Simulation summary

Q: What does HISS give for Ge2Sn4SiC (Amm2) (+1.6% uniaxial strain along [100])?
A: The computed energy gap is 0.00 eV.

Task: estimate the HSE06 result for AgK₄Na₃O₄ (I-42m).
Answer: computed energy gap 2.84 eV

Q: What does DD-RSH-CAM give for Cs2NaAlH6 (Fm-3m)?
A: The computed energy gap is 4.31 eV.

Task: estimate the B1WC result for rock-salt BaS (Fm-3m).
Answer: computed energy gap 3.13 eV
In experiments on it, the band gap is 3.8 eV (rock salt, indirect).

Q: What does HSE06 give for ordered Al₀.₅In₀.₅P₀.₅As₀.₂₅Sb₀.₂₅ (P1)?
A: The computed energy gap is 1.54 eV.

Q: What does HISS give for boron nitride (BN) (Fmm2) (applied [100]–[010] shear of +1.5%)?
A: The computed energy gap is 5.29 eV.
In the lab, unstrained BN (phase not stated) shows a band gap of 6.4 eV (300 K, indirect).

Task: estimate the HSE06 result for InO₄Rb₂Tl (P2/m).
Answer: computed energy gap 2.47 eV

Task: estimate the PBEsol+D3 result for γ-cesium lead iodide (Pnma) (ε_biax = +1% in the (001) plane, all other strains zero).
Answer: computed energy gap 2.48 eV

Q: What does PBEsol give for scandium oxide (Sc₂O₃) (Immm)?
A: The computed energy gap is 3.30 eV.
As measured, Sc2O3 (Ia-3) has an optical gap of 5.65 eV (polycrystal, Tauc analysis of the UV absorption edge).

Task: estimate the BLYP result for InAl2N3 (Cc).
Answer: computed energy gap 2.16 eV

Q: What does HSE06 give for CdGaSc (P-6m2) (keeping the ScAgGa lattice)?
A: The computed energy gap is 0.00 eV.

Q: What does HSE06 give for B2 ruthenium aluminide (-1.2% axial strain in the [001] direction)?
A: The computed energy gap is 0.00 eV.
Experiment gives unstrained RuAl (Pm-3m) a band gap of 0 eV (metallic, no gap).

Q: What does LDA give for PbS₂Zn (Pmn2₁)?
A: The computed energy gap is 0.24 eV.

Q: What does HSE06 give for Co₈Pd (I4/mmm) (ε_biax = +3% in the (001) plane, all other strains zero) (remark: doubtful: it relaxed to a cell whose proportions differ from the given one's by over 8%)?
A: The computed energy gap is 0.00 eV.

Task: estimate the HSE06 result for Ge₇S₅SeTe (R3m).
Answer: computed energy gap 0.42 eV

Task: estimate the HSE06 result for Ba₂O₆PbZr (I4/m).
Answer: computed energy gap 3.71 eV